Within r2SCAN+rVV10, Tl<sub>3</sub>BiCl<sub>6</sub> in P4<sub>2</sub>/m is found to have a calculated E<sub>gap</sub> of 3.1 eV. Within r2SCAN+rVV10, Ag<sub>2</sub>MgGeSe<sub>4</sub> in Pc is found to have a calculated E<sub>gap</sub> of 1.1 eV. CoAl<sub>15</sub>Ge<sub>16</sub>O<sub>48</sub> in P312 was studied in HSE06, where its calculated E<sub>gap</sub> equals 4.4 eV. Within HSE06, Cs24Pr8ScSb15O48 in P3m1 (remark: 4f levels left out) is found to have a calculated E<sub>gap</sub> of 3.2 eV. In<sub>5</sub>SnSb<sub>3</sub>Te in P1 (start: HSE06) was studied in GW (G₀W₀@HSE06), where its calculated E<sub>gap</sub> equals 0.3 eV. BaTeO<sub>3</sub> (barium tellurite) in P2<sub>1</sub>/m was studied in HSE06, where its calculated E<sub>gap</sub> equals 3.9 eV. Measurements on it find a band gap of 3.7 eV (powder, diffuse reflectance). mu-Nb<sub>6</sub>Co<sub>7</sub> in R-3m was studied in r²SCAN, where its calculated E<sub>gap</sub> equals 0.0 eV. Y<sub>3</sub>Rh<sub>7</sub>As<sub>4</sub> in C2/m was studied in r²SCAN, where its calculated E<sub>gap</sub> equals 0.0 eV. Cs<sub>2</sub>AgTaS<sub>4</sub> in Fddd was studied in DD-r2SCANH with spin-orbit coupling, where its calculated E<sub>gap</sub> equals 4.6 eV. Within r2SCANh, MgHgSn<sub>2</sub>(SO<sub>4</sub>)<sub>6</sub> in R3 is found to have a calculated E<sub>gap</sub> of 4.5 eV. In2TeSe in P-6m2 (start: HSE06) was studied in G₀W₀@HSE06 with spin-orbit coupling, where its calculated E<sub>gap</sub> equals 0.9 eV. scheelite-type thorium orthogermanate was studied in HSE06, where its calculated E<sub>gap</sub> equals 6.1 eV. Within HSE06, Zr3TaN2 in P21/m is found to have a calculated E<sub>gap</sub> of 0.0 eV. PbBiO(PO<sub>4</sub>) in P-1 was studied in HSE06, where its calculated E<sub>gap</sub> equals 4.7 eV. Within HSE06, cubic double perovskite strontium aluminum tantalate is found to have a calculated E<sub>gap</sub> of 5.2 eV. SrMn<sub>3</sub>(PO<sub>4</sub>)<sub>3</sub> in Imma was studied in r2SCAN+U, where its calculated E<sub>gap</sub> equals 0.6 eV. Within HSE06, cubic strontium difluoride is found to have a calculated E<sub>gap</sub> of 9.0 eV. Within r2SCAN+rVV10, InSbTe3 in R3m is found to have a calculated E<sub>gap</sub> of 0.1 eV. Within HSE06, zabuyelite (dilithium carbonate) is found to have a calculated E<sub>gap</sub> of 7.2 eV. Experimentally, Li2CO3 (C2/c) has an optical gap of 7.5 eV (roughly, between 7.1 and 7.6 eV by the onset's assumed shape, at 295 K, by reflection electron energy loss spectroscopy). Cs2ZnSnTe4 in I-42m was studied in HSE06, where its calculated E<sub>gap</sub> equals 1.6 eV. TaCu<sub>2</sub> in P6<sub>3</sub>/mmc was studied in r²SCAN, where its calculated E<sub>gap</sub> equals 0.0 eV. Within r²SCAN, K<sub>16</sub>Na<sub>16</sub>HfO<sub>3</sub>(TeO<sub>3</sub>)<sub>15</sub> in P3 is found to have a calculated E<sub>gap</sub> of 3.1 eV. Within HSEsol, Ba<sub>7</sub>SnAs<sub>16</sub>S<sub>32</sub> in P1 is found to have a calculated E<sub>gap</sub> of 2.5 eV. L12 tantalum trialuminide was studied in r²SCAN, where its calculated E<sub>gap</sub> equals 0.0 eV. Measurements on TaAl3 (I4/mmm) find a band gap of 0 eV (metallic, no gap).